Calculated properties

Compound & Symmetry & Case & Functional & Remark & Result & experimental value \\
\hline
PdTeSe & #31 & - & PET-OMat-S (machine-learned potential) & - & bulk modulus B0 76 GPa & - \\
Hf3NbFe4 & P4/mmm & - & WC & - & near-Fermi-level density of states (DOS, window half-width ≈ 0.2 eV) 0.611 states/eV per atom; DOS spin polarization near EF 57.30 %; maximum atom-resolved spin moment 0.711 Bohr magnetons; magnetocrystalline anisotropy K per atom (K > 0 for an easy axis) 0.011 meV atom⁻¹; magneto-crystalline anisotropy energy (MAE) per volume (positive values favour an easy axis) 0.123 MJ/m³; orbital moment m_orb of the most strongly magnetic element 0.012 Bohr magnetons & - \\
PbFCl & - & sheet & LDA & - & electron effective mass 0.56 m_e & - \\
LiMnI4 & P2/m & - & r2SCAN+rVV10 & - & volume 31.9 A^3/atom & - \\
In5As2P2Sb & #1 & P1-type order, 44% pairs of dissimilar atoms & PBEsol & - & volume 28.0 A^3/atom & - \\
MoCr4 & #166 & - & PET-OMat-S (machine-learned potential) & - & formation energy per atom 0.06 eV atom⁻¹ & - \\
Ga3ScC3 & #194 & - & SCAN+rVV10 & - & direction-averaged hole mass mh (harmonic mean) 0.360 m_e & - \\
ZnCd4S5 & #119 & -0.8% isotropic strain within the (001) plane & HSE06 & - & calculated minimum direct band gap 2.252 eV; median optical transition energy 7.013 eV & - \\
PtN2O2 & R-3m & - & MACE-MPA-0+D3(BJ) (machine-learned potential) & doubtful: it relaxed to a cell whose proportions differ from the given one's by over 8% & formation energy per atom -0.37 eV atom⁻¹ & - \\
tetragonal WBaO4 & - & -1% isotropic strain within the (100) plane & r²SCAN & - & strain energy Es 1.016 meV atom⁻¹; mean biaxial stress (tension positive) -0.764 GPa & - \\
Re2NbS2Se4 & #156 & - & r2SCAN+rVV10 & - & near-Fermi-level density of states (DOS, window half-width ≈ 0.2 eV) 0.816 states/eV per atom & - \\
Pt5Co & #12 & - & r²SCAN & - & magnetic moment per atom 0.63 μ_B/atom & - \\
CoF3 & Pm-3m & - & LDA+U & - & magnetic moment per atom 1.00 μ_B/atom & - \\
Cr2WNb & #225 & - & revTPSS & - & volume 13.9 A^3/atom & - \\
ZnIrMg2O6 & #146 & - & PBEsol & - & near-Fermi-level density of states (DOS, window half-width ≈ 0.2 eV) 0.700 states/eV per atom & - \\
AgAlS2 & P3m1 & -0.5% uniaxial strain along [11-20] & PBEsol & - & volume 17.8 A^3/atom & unstrained AgAlS2 (P3m1): volume = 18.14 Å³/atom (diffraction) \\
HgPd7 & #225 & - & PBEsol & - & bulk modulus B0 189 GPa & - \\
Cu2NaSbS4 & #121 & - & PBEsol & - & volume 21.3 A^3/atom & - \\
In3AsSb2 & #164 & +1.6% [0001] uniaxial strain & r²SCAN & - & near-Fermi-level density of states (DOS, window half-width ≈ 0.4 eV) 0.492 states/eV per atom; strain energy Es 1.342 meV atom⁻¹; uniaxial stress (tension positive) 0.939 GPa & - \\
NiCrCaAs2 & #119 & ↑↑ spin arrangement & PBEsol & - & near-Fermi-level density of states (DOS, window half-width ≈ 0.4 eV) 0.607 states/eV per atom; DOS spin polarization near EF 18.32 %; maximum atom-resolved spin moment 1.955 Bohr magnetons & - \\
HgAlInSe2Te2 & C2 & - & MACE-MPA-0+D3(BJ) (machine-learned potential) & - & lowest ω_opt(Γ) (< 0 if imaginary) 37.68 cm^-1 & - \\
Al2MgGeO6 & #164 & - & r2SCAN+D3(BJ) & - & formation energy per atom -2.73 eV atom⁻¹ & - \\
Cu3Cr4LuO12 & #204 & - & r²SCAN & doubtful & magnetic moment per atom 0.30 μ_B/atom & - \\
PbCdSn2Se4 & Imma & - & MS0 & doubtful: it includes the strain energy of another functional's geometry & ΔE relative to the P2/m configuration 0.049 meV atom⁻¹ & - \\